DFT results

DFT-PBEsol run on Ru-Zn compound RuZn5 in P-62m, no. 189 finished: B0 = 130 GPa
DFT-r2SCAN run on Ti-Ru-Be compound TiRu2Be in Fm-3m, no. 225 finished: B0 = 221 GPa
DFT-r2SCAN run on vanadium nitride (VN) in P63/mmc, no. 194 finished: B0 = 348 GPa [experimental value: VN (Fm-3m): bulk modulus = 267.7 GPa (film, from elastic constants measured by line-focus acoustic microscopy)]
r2SCAN+U run on Pb2Fe2Si2O9 in Pbcn finished: B0 = 88 GPa
DFT-r2SCAN run on zirconium manganese cobalt arsenide (ZrMnCo2As2) in I-42d, no. 122 finished: B0 = 137 GPa
DFT-r2SCAN run on copper cadmium zinc oxide (Cu4CdZnO8) in I-4m2, no. 119 finished: B0 = 76 GPa
DFT-r2SCAN run on gadolinium tungsten oxide (Gd2W3O12) in Ia-3d, no. 230 finished: B0 = 30 GPa
DFT-r2SCAN run on AgLaOTe in P4/nmm, no. 129 finished: B0 = 67 GPa
DFT-r2SCAN run on V-Fe-Al compound VFeAl4 in P4/mmm, no. 123 finished: B0 = 115 GPa
DFT-r2SCAN run on Pd6Te5Se in P-62m, no. 189 finished: B0 = 107 GPa
r2SCAN+rVV10 run on lanthanum platinum selenide (LaPt3Se4) in Pm-3n, no. 223 finished: B0 = 112 GPa
DFT-r2SCAN run on sodium thorium silver arsenide (NaThAgAs2) in P3m1, no. 156 finished: B0 = 29 GPa
DFT-r2SCAN run on nickel beryllium silicide (Ni2Be3Si) in P-3m1, no. 164 finished: B0 = 185 GPa
DFT-r2SCAN run on fergusonite YNbO4 in C2/c finished: B0 = 150 GPa
r2SCAN+rVV10 run on LiAgCl2 in Fd-3m finished: B0 = 44 GPa
r2SCAN+rVV10 run on K-Sr-Ir compound KSr2Ir in R-3m, no. 166 finished: B0 = 12 GPa
DFT-r2SCAN run on Si3C in P-4m2, no. 115 finished: B0 = 131 GPa
DFT-r2SCAN run on orthorhombic HfSrO3 in Pnma, no. 62 finished: B0 = 167 GPa
DFT-r2SCAN run on BeB2O4 in I-42d finished: B0 = 291 GPa
DFT-r2SCAN run on eta-carbide Fe6W6C finished: B0 = 264 GPa
r2SCAN+rVV10 run on gallium aluminum phosphide (GaAl2P3) in R3m, no. 160 finished: B0 = 91 GPa
DFT-r2SCAN run on SnYGeSi6O in R-3m, no. 166 finished: B0 = 89 GPa
r2SCAN+rVV10 run on Sr7YO8 in Fm-3m finished: B0 = 105 GPa
r2SCAN+rVV10 run on Mg2Zr3N5 in C2/m finished: B0 = 215 GPa